Computed values

[r²SCAN] SrIr2SnSb in P4/nmm: theoretical VBM–CBM gap = 0.00 eV
[MS-B86bl] Nb8Pd, (001)-oriented slab, ~14 Å thick ({110} of the parent cubic lattice): theoretical VBM–CBM gap = 0.00 eV
[HISS] Ca6PdAu5 in Cmmm, (010) surface, 7.5 Å film: theoretical VBM–CBM gap = 0.00 eV
[r2SCAN+SOC] YPt2Pd3 in R-3m: theoretical VBM–CBM gap = 0.00 eV
[HSE] β-RuP4 in P-1: theoretical VBM–CBM gap = 1.97 eV [lab value: band gap 0.64 eV (h, triclinic, powder, 400 to 550 K, thermal gap, twice the resistivity activation energy, resistivity vs temperature)]
[MS1] UReB4 in Cmmm, (010) surface, 9.3 Å film: theoretical VBM–CBM gap = 0.00 eV
[HSE] Lu2Pt in Pnma, (010) face, 4.6 Å thick layer: theoretical VBM–CBM gap = 0.00 eV
[HSE] Mg4ZnSn3 in P4/mmm, (110) face, 4.5 Å thick layer: theoretical VBM–CBM gap = 0.00 eV
[HSE12s] RhTaO4 in P2/c: theoretical VBM–CBM gap = 2.73 eV
[HISS] MnFeB2 in Amm2: theoretical VBM–CBM gap = 0.00 eV
[GGA-PBEsol] Ti3FeIr2 in P4/mmm, (110) surface, 6.2 Å film: theoretical VBM–CBM gap = 0.00 eV
[LDA (VWN)] ZrSSe in P2/m, freestanding sheet, 4 layers thick: theoretical VBM–CBM gap = 0.38 eV [lab value: bulk ZrSSe (alloy, P-3m1): band gap 1.32 eV (optical absorption)]
[HISS] YNi2Zn4 in I4/mmm, (100) face, 9.5 Å thick layer: theoretical VBM–CBM gap = 0.00 eV
[r2SCAN+SOC] Pt4CuGa in C2/m, (100) surface, 11.0 Å film: theoretical VBM–CBM gap = 0.00 eV
[r²SCAN] Pb3S2Se in Immm, (100) face, 10.5 Å thick layer: theoretical VBM–CBM gap = 0.23 eV
[WC] HfTiGe in I4/mmm, (001) face, 22.1 Å thick layer: theoretical VBM–CBM gap = 0.00 eV
[MVS] Zr3Ru3Ge2Si in P-62m: theoretical VBM–CBM gap = 0.00 eV
[HSE] ZrPt7Si2 in I4/mmm, (100) face, 6.0 Å thick layer: theoretical VBM–CBM gap = 0.00 eV
[HISS] In2Ga2STe5 in Cm, (010) face, 8.3 Å thick layer: theoretical VBM–CBM gap = 2.35 eV
[r2SCAN+D3(BJ)] Zn2In4Se5S3 in Pm: theoretical VBM–CBM gap = 0.43 eV
[GGA-PBEsol] CoCr2Te4, (001)-oriented slab, thickness: approx. 12 Å, indexing: ordered cell, substitution: Se for outermost Te: theoretical VBM–CBM gap = 0.00 eV
[HISS] ordered Ba0.8Ca0.2Te in R-3m, (11-20) face, 4.8 Å thick layer: theoretical VBM–CBM gap = 3.34 eV
[HSEsol] Mg8La in I4/mmm: theoretical VBM–CBM gap = 0.00 eV
[HISS] SrLa2Sn2 in P4/mbm, (100) surface, 13.5 Å film: theoretical VBM–CBM gap = 0.00 eV